Simulation summary

DFT-r2SCAN gives WZnN$_2$ (space group P6$_3$mc) an atomic volume of 10.6 Å³/atom.

HSE12s predicts that yttrium disilicide (space group P6/mmm) has an atomic volume of 19.0 Å³/atom. When it is measured, the volume is 17.71 Å³/atom (diffraction).

DFT-PBEsol gives C15 Cr$_2$Ta an atomic volume of 13.5 Å³/atom. Experimentally, Cr2Ta (P63/mmc) has a volume of 14.11 Å³/atom (diffraction).

DFT-PBEsol predicts that Al$_4$Ni$_2$ScLu (space group C2/m) (superlattice with a 2 + 2 repeat) has an atomic volume of 16.1 Å³/atom.

DFT-PBEsol predicts that In$_4$AuAg (space group P$\bar{3}$m1) (superlattice with a 2 + 2 repeat) has an atomic volume of 22.2 Å³/atom.

PET-OMat-S (machine-learned potential) gives Al$_4$CoFe$_2$ (space group I4/mmm) an atomic volume of 13.1 Å³/atom.

DFT-PBEsol gives KNbO3 (space group Pm-3m) an atomic volume of 12.7 Å³/atom. When KNbO3 (P4mm) is measured, the volume is 12.98 Å³/atom (diffraction).

SevenNet-0 (machine-learned potential) gives GaTi$_2$C (space group R3m) an atomic volume of 13.8 Å³/atom.

SCAN+rVV10 predicts that MnRh (space group Pm-3m) has an atomic volume of 13.6 Å³/atom. When it is measured, the volume is 14.10 Å³/atom (diffraction).

DFT-HSE06 predicts that wurtzite-derived Zn$_2$PN$_3$ has an atomic volume of 10.5 Å³/atom.

DFT-r2SCAN predicts that ordered Mo$_{0.5}$W$_{0.5}$Pt$_2$ (space group Pmmm) (superlattice with a 1 + 1 repeat) has an atomic volume of 15.2 Å³/atom.

DFT-PBEsol gives Mg$_2$CaSb$_2$ (space group I4/mmm) an atomic volume of 27.3 Å³/atom. Experimentally, Mg2CaSb2 (P-3m1) has a volume of 28.51 Å³/atom (diffraction).

DFT-PBEsol gives ordered Hf$_2$OsAl$_{1.5}$In$_{1.5}$ (space group P$\bar{3}$m1) (superlattice with a 2 + 2 repeat) an atomic volume of 18.0 Å³/atom.

DFT-r2SCAN predicts that Ba2PtAu (space group R3m) has an atomic volume of 40.4 Å³/atom.

PET-MAD-S 1.6 (machine-learned potential) gives Rh$_3$Pt$_3$Zr$_4$Hf$_2$ (space group Pmmm) (superlattice with a 1 + 1 repeat) an atomic volume of 18.5 Å³/atom.

SevenNet-0 (machine-learned potential) predicts that RhY (space group P6$_3$/mmc) has an atomic volume of 22.9 Å³/atom. In experiments on RhY (Pm-3m), the volume is 19.77 Å³/atom (diffraction).

DFT-PBEsol predicts that Li2Se2AsPS2 (space group Pm) (2 + 2 superlattice) has an atomic volume of 19.1 Å³/atom.

MACE-MPA-0 (machine-learned potential) predicts that zinc-blende Si$_{0.5}$Ge$_{0.5}$ has an atomic volume of 21.7 Å³/atom.

DFT-r2SCAN gives YInN (space group P3m1) (4 + 4 superlattice) an atomic volume of 18.8 Å³/atom.

PET-OMAD-S (machine-learned potential) predicts that InB$_2$ (space group P6/mmm) (remark: doubtful: it relaxed to a cell whose proportions differ from the given one's by over 8%) has an atomic volume of 12.2 Å³/atom.

PET-OMat-S (machine-learned potential) predicts that ordered CoSi$_{0.5}$Ge$_{0.5}$ (space group C2/m) (superlattice with a 2 + 2 repeat) has an atomic volume of 12.5 Å³/atom.

HSEsol predicts that HfTiW4N2 (space group P21/m) (2 + 2 superlattice) has an atomic volume of 13.1 Å³/atom.

DFT-r2SCAN gives SnAlTa$_3$Zr (space group Aem2) (superlattice with a 1 + 1 repeat) an atomic volume of 19.1 Å³/atom.

DFT-PBEsol gives GaPdCoSr (space group Pmm2) (superlattice with a 1 + 1 repeat) an atomic volume of 20.3 Å³/atom.